Compound & Space group & System & Theory & Remark & Result & lab value \\
\hline
cubic CdS & F-43m, #216 & - & GGA-PBEsol & - & volume 24.8 Å³/atom & volume = 24.81 Å³/atom (diffraction) \\
monoclinic CoNi3GeSi3 & Pm, #6 & (001) plane strained biaxially by +2.4% & LDA & - & volume 12.1 Å³/atom & - \\
trigonal MgCdHgS3 & P3m1, #156 & - & PET-MAD-S 1.6 (machine-learned potential) & without LO-TO splitting & ω_max(Γ) 358 1/cm & - \\
tetragonal TaVO5 & I4mm, #107 & at 16 gigapascals & GGA-PBEsol & - & unit-cell parameter a 5.059 angstrom; c 8.231 angstrom; density 4.916 g cm⁻³; mean nearest-neighbour (NN) spacing 1.739 angstrom; d_min(Ta–first shell) 1.803 angstrom; maximum distance from Ta to its first-shell neighbors 1.879 angstrom & - \\
cubic GeTe & Fm-3m & - & LDA & - & volume 25.4 Å³/atom & volume = 26.81 Å³/atom (diffraction) \\
orthorhombic TiMoCoAl & Pmmm, #47 & (010) plane strained biaxially by +3% & PET-OMat-S (machine-learned potential) & without LO-TO splitting & ω_max(Γ) 336 1/cm & - \\
orthorhombic MgCd4SSe4 & Imm2, #44 & - & mBJ & - & theoretical E_gap 2.25 eV & - \\
hexagonal HfTiB4 & P6/mmm, #191 & - & MACE-MPA-0 (machine-learned potential) & - & volume 9.3 Å³/atom & - \\
monoclinic InGaSTe & Pm, #6 & (001) plane strained biaxially by +2.4% & MACE-MPA-0 (machine-learned potential) & - & volume 31.9 Å³/atom & - \\
hexagonal Hg & P6/mmm, #191 & - & RPBE & - & D(E) averaged from about 0.2 eV below to about 0.2 eV above E_F 0.138 states/eV per atom & - \\
orthorhombic InAl3Sb4 & Pmm2, #25 & -2.25% equibiaxial strain in (100), other strain components zero & GGA-PBEsol & - & theoretical E_gap 0.74 eV & - \\
monoclinic PtNi3Si4 & Pm, #6 & (100) plane strained biaxially by -0.5% & GGA-PBE & - & volume 13.0 Å³/atom & - \\
tetragonal FeRu & P4/mmm, #123 & +0.5% [100] uniaxial strain & PBE+D2 & doubtful & D(E) averaged from about 0.2 eV below to about 0.2 eV above E_F 1.334 states/eV per atom; average electron speed at the Fermi level 4.477 10⁵ m/s; energy difference ΔE with respect to the unstrained lattice 0.431 meV per atom; longitudinal stress in uniaxial tension (+) or compression (−) 2.494 GPa & - \\
monoclinic Na6ZnSn2 & C2/m, #12 & - & LDA & - & formation energy per atom -0.18 eV/atom & - \\
ZrTiO4 & P21/m & - & GGA-PBEsol & - & theoretical lowest direct band-gap energy E_dir 2.862 eV & ZrTiO4 (alloy, Pbcn): band gap = 3.65 eV (diffuse reflectance at room temperature) \\
monoclinic Sc3NiSi3 & C2/m, #12 & - & GGA-PBE & - & D(E) averaged from about 0.4 eV below to about 0.4 eV above E_F 0.574 states/eV per atom & - \\
rock-salt TiN & Fm-3m & +3% biaxial strain in the (110) plane & PET-OMAD-S (machine-learned potential) & without LO-TO splitting & ω_max(Γ) 519 1/cm & - \\
trigonal In4Te2SeS & P3m1, #156 & - & LDA & - & formation energy per atom -0.41 eV/atom & - \\
trigonal Au3CuSn4 & P-3m1, #164 & - & revPBE & - & formation energy per atom -0.05 eV/atom & - \\
rhombohedral SnSi3O8 & R3m, #160 & - & MACE-MPA-0 (machine-learned potential) & without LO-TO splitting & ω_max(Γ) 1196 1/cm & - \\
ZrTiN2 & P4/mmm & - & GGA-PBEsol & doubtful: it includes the strain energy of another functional's geometry & formation energy per atom -1.87 eV/atom & - \\
KLiNb2O6 & C2 & +0.8% biaxial strain in the (001) plane & r²SCAN & - & maximum distance from Nb to its first-shell neighbors 2.093 angstrom & - \\
monoclinic Ta2VC3 & C2/c, #15 & +1.12% shear deformation between [100] and [010] & GGA-PBE & - & D(E) averaged from about 0.4 eV below to about 0.4 eV above E_F 0.437 states/eV per atom & - \\
trigonal TaSbCl & P3m1, #156 & - & rev-vdW-DF2 & - & D(E) averaged from about 0.2 eV below to about 0.2 eV above E_F 0.436 states/eV per atom; average electron speed at the Fermi level 5.225 10⁵ m/s & - \\
hexagonal NaGaS2 & P-6m2, #187 & - & PBE+D3(BJ) & - & density 2.728 g cm⁻³; mean nearest-neighbour (NN) spacing 2.466 angstrom; unit-cell parameter a 3.651 angstrom; c 16.54 angstrom; mean distance d_avg of the 4 nearest atoms from the Na site 2.789 angstrom & - \\
cubic Mn2Ta2O7 & Fd-3m, #227 & - & SCAN & not the ground state & net spin moment 0.91 μB/atom & - \\
trigonal TiSTe & P-3m1, #164 & - & PBE+D3(BJ) & - & theoretical E_gap 0.00 eV & - \\
trigonal Mo2S3Te & P3m1, #156 & (0001) plane strained biaxially by -1.5% & vdW-DF2 & - & theoretical lowest direct band-gap energy E_dir 0.999 eV & - \\
rhombohedral Zn5S3Se2 & R3m, #160 & - & r²SCAN+D3(BJ)-ATM & - & hole effective mass (harmonic mean over directions) 0.388 m_0 & - \\
trigonal Si3C2Ge & P3m1, #156 & - & GGA-PBE & - & D(E) averaged from about 0.2 eV below to about 0.2 eV above E_F 0.222 states/eV per atom & - \\
Ti4GeSi3 & R3 & - & LDA & - & D(E) averaged from about 0.2 eV below to about 0.2 eV above E_F 0.713 states/eV per atom & - \\
4H-ZnS & - & P63mc (form 2) before relaxation & HSE06@PBE & - & theoretical lowest direct band-gap energy E_dir 3.365 eV & band gap = 3.85 eV (4H) \\